In experiments on CuGaS2 (I-42d), the volume is 18.72 Å³/atom (diffraction). When orthorhombic CuGaS2 (Ama2) is calculated with SevenNet-0+D3(BJ) (machine-learned potential), the V/N is 18.4 A^3/atom.
Experiment gives unstrained Cu2ZnSnSe4 (I-42m) a volume of 22.93 Å³/atom (diffraction). We ran PET-OMAD-S (machine-learned potential) on kesterite Cu2ZnSnSe4 (I-4) (-1% uniaxial strain along [110]) and found that its V/N is 22.5 A^3/atom.
Experiment gives MgTe (P63mc) a volume of 32.42 Å³/atom (diffraction). We ran PBE+D3 on B3 MgTe and found that its V/N is 33.7 A^3/atom.
We ran DFT (r2SCAN) on rhombohedral C3Ge2Si3Sn2 (R3m) and found that its V/N is 16.8 A^3/atom.